Simulation summary

| Formula | Symmetry | System | experimental value | Method | Remark | Result |
|---|---|---|---|---|---|---|
| anatase TiO<sub>2</sub> (110) | - | 12.0 Å film | TiO2 (anatase, I41/amd): mean surface energy = 0.7 J/m² | PBEsol | - | surface energy γ 1.25 J/m2 |
| Ga<sub>2</sub>AlPAs<sub>2</sub> | #44 | P<sub>Ga</sub><sup>0</sup> center, 30-atom cell | - | r2SCAN | - | theoretical widest DOS gap near the Fermi level E<sub>F</sub> 0.761 eV; theoretical E<sub>LUMO</sub> − E<sub>HOMO</sub> 0.447 eV |
| SnSiO<sub>4</sub> | #3 | V<sub>O</sub><sup>0</sup> center (site 4 of 6), 36-atom cell, from the pure elements | - | r2SCAN | doubtful: it includes the strain energy of another functional's geometry | defect formation energy 2.51 eV |
| TaW<sub>2</sub>N<sub>3</sub> | #190 | - | - | PBEsol | doubtful: it includes the strain energy of another functional's geometry | formation enthalpy -0.66 eV atom⁻¹ |
| GaAlPSb (11-20) | #156 | 4.1 Å film | - | HSE06+D3(BJ) | - | electron affinity χ 3.62 eV |
| RbLaO<sub>2</sub> | #166 | S<sub>O</sub> center, 1 in 14 | - | PBE | - | a 3.794 Å; c-axis lattice parameter 20.16 Å; mean dopant–neighbour distance over the 3 closest atoms 2.911 Å; relative change in mean atomic volume 3.928 % |
| SnSiGe<sub>2</sub> | #186 | - | - | PBE | doubtful | density of electronic states g(E) within roughly 0.2 eV on either side of the Fermi level 0.037 states/eV per atom |
| CsPbI<sub>2</sub>Cl | #123 | - | - | PBE | - | polycrystalline shear wave velocity 1.340 km/s; elastic Debye temperature θ<sub>D</sub> 122.5 K |
| trigonal Te | P3121 | (0001) surface, 6.0 Å film | Te (P3121): ionisation energy = 4.9 eV (sum of gap and electron affinity) | PBE+D3(BJ) | - | ionization potential 5.32 eV |
| HfNbC<sub>2</sub> (11-20) | #166 | 8.0 Å film | - | rev-vdW-DF2 | - | density of electronic states g(E) within roughly 0.2 eV on either side of the Fermi level 0.282 states/eV per atom |
| SrAuAs | #63 | Si<sub>As</sub> center, under +3% of biaxial strain in the (10-10) plane (on the ordered crystal's own axes), 1 in 8 | - | PET-OMat-S (machine-learned potential) | - | energy of substitution 0.82 eV |
| Pb<sub>4</sub>GeSeTe<sub>4</sub> (11-20) | #160 | 8.8 Å film | - | PBEsol | - | ionization potential 4.75 eV |
| MgZn2O3 | Cmc21 | - | MgZn2O3 (alloy, P63mc): band gap = 3.99 eV (film, optical transmission) | HSE06 | - | theoretical E<sub>gap</sub> 3.17 eV |
| CuAu-ordered InGaSb<sub>2</sub> | - | - | - | r²SCAN+D4 | - | volume 31.6 Å3/atom |
| Zr<sub>3</sub>Ta<sub>2</sub>C<sub>5</sub> | #166 | N<sub>C</sub> center (site 3 of 3), 20% N | - | LAK | - | density of electronic states g(E) within roughly 0.4 eV on either side of the Fermi level 0.251 states/eV per atom |
| InAlPSb (11-20) | #156 | 8.5 Å film | - | PBE+D3(BJ) | - | ionization potential 4.87 eV |